- C8H26Al2N4 (space group P-1), at 3 GPa: r2SCAN+D4 (remark: doubtful: the cell isn't fully relaxed) orientationally averaged effective hole mass (harmonic average) 3.232 m0
- Fe5Mn2Ti (space group No. 139), P = 5 GPa: DFT (PBEsol) (remark: doubtful) average DOS within approximately ±0.2 eV of the Fermi level 1.089 states/eV per atom, spin polarization near EF -17.71 %, largest local magnetic moment (spin contribution) 1.269 Bohr magnetons, spin-orbit-induced magnetic anisotropy energy (positive for an easy axis) 0.068 meV per atom, MAE per unit volume (positive for easy-axis anisotropy) 1.018 MJ/m³, orbital part of the moment on the most strongly magnetic element 0.039 Bohr magnetons
- Ag2AlSc4Tl (space group No. 166): HSE06 hybrid DFT average DOS within approximately ±0.2 eV of the Fermi level 0.424 states/eV per atom
- Cu2S4SiZn (space group No. 31): HSE06 hybrid DFT mean atomic volume 18.3 Å^3/atom [experiment: volume = 18.26 Å³/atom (296 K, diffraction)]
- AgCrNaO4 (space group No. 82): HSE06 hybrid DFT calculated minimum vertical band gap 3.240 eV
- CF4 (space group No. 15): HISS calculated minimum vertical band gap 13.37 eV
- Zr3Pd4As4 (space group I-42m): HSE06 hybrid DFT calculated band gap 0.83 eV
- HfZr2O (space group C2), at 3 GPa: r2SCAN meta-GGA average DOS within approximately ±0.2 eV of the Fermi level 0.569 states/eV per atom